Computed values

| Formula | Space group | System | expt. | Functional | Remark | Magnetic moment [μB per atom] |
|---|---|---|---|---|---|---|
| Fe8HfTaZr2 | P3m1, No. 156 | - | - | PBEsol | - | 0.85 |
| (110) Ni3Pd2 surface | I4/mmm, No. 139 | slab thickness = 3.8 Å | - | PBE | - | 0.56 |
| (10-10) hexagonal close-packed nickel surface | - | slab thickness = 8.5 Å | - | r²SCAN+rVV10 | - | 0.75 |
| B4FeTh | Cmmm, No. 65 | - | - | SCAN | - | 0.32 |
| (010) Fe4Ni surface | Fmmm, No. 69 | slab thickness = 4.0 Å | - | PBEsol | - | 2.34 |
| fcc Fe | Fm-3m | (001) surface, 7.0 Å film | - | revPBE | not the ground state | 2.64 |
| Co3FeNi3Pt | P-4m2, No. 115 | - | - | PBE | - | 1.23 |
| (100) CoGePd surface | P4/nmm, No. 129 | slab thickness = 8.9 Å | - | r²SCAN | - | 0.33 |
| gadolinium monosulfide | Fm-3m, No. 225 | - | - | PBE+D4+U | not the ground state | 3.55 |
| ordered FeSn0.5Si0.5 | P-6m2, No. 187 | - | - | PBE | - | 0.65 |
| Co2Ge2Pt3Ru2Si2 | P3m1, No. 156 | - | - | optB86b-vdW | - | 0.18 |
| (001) CoNiPt surface | P2/m, No. 10 | slab thickness = 12.8 Å | - | vdW-DF-cx | - | 0.97 |
| (100) Fe3Ni2 surface | C2/m, No. 12 | slab thickness = 5.8 Å | - | PBEsol | - | 1.94 |
| CoCu | P2/m | (001) surface, 12.1 Å film | - | r²SCAN | - | 0.90 |
| Co3Fe2Ni3 | Pmmm, No. 47 | - | - | PBEsol | - | 1.52 |
| BCoFe | Fmmm, No. 69 | - | - | r²SCAN+rVV10 | - | 1.18 |
| (11-20) AgCo surface | R-3m, No. 166 | slab thickness = 5.4 Å | - | PBE | - | 0.90 |
| Co | Fm-3m | (110) surface, 13.7 Å film | - | PBE | - | 1.74 |
| (110) Al2CoPt surface | P4/mmm, No. 123 | slab thickness = 6.4 Å | - | PBE | - | 0.06 |
| Mg3Pr | Fm-3m | - | - | SCAN | not the ground state | 0.64 |
| (001) Cu5Mn surface | P2/m, No. 10 | slab thickness = 19.0 Å | - | PBE | - | 0.62 |
| vanadium disilicide | - | (0001)-oriented film, thickness ≈ 8 Å | - | PW91 | - | 0.21 |
| 1T-chromium ditelluride | - | atomically thin sheet, 3-layer | - | HSE06 | - | 0.86 |
| (110) Al2MnNi surface | P4/mmm, No. 123 | slab thickness = 5.9 Å | - | r²SCAN | - | 0.93 |
| rutile VO2 | P42/mnm | (001) surface, 4.2 Å film | - | vdW-DF | - | 0.11 |
| (110) CsCl-type MnNi surface | - | slab thickness = 6.1 Å | - | PBEsol | - | 2.15 |
| MnZn | Pm-3m | - | - | LDA | - | 1.35 |
| FeTa2O6 | P42/mnm | (100) surface, 9.6 Å film | - | PBEsol | - | 0.44 |
| manganese phosphide | - | (100)-oriented film, approx. thickness 10 Å, B instead of the outermost P | - | PBEsol | - | 0.75 |
| (110) CrN5Ti3Zr surface | I4mm, No. 107 | slab thickness = 6.4 Å | - | PBEsol | - | 0.26 |
| L10 FeNi | - | - | FeNi (alloy, Fm-3m): saturation moment per atom = 1.64 μB (magnetic induction) | r²SCAN | - | 1.73 |
| BeCo | Pm-3m | - | - | LDA (VWN) | - | 0.18 |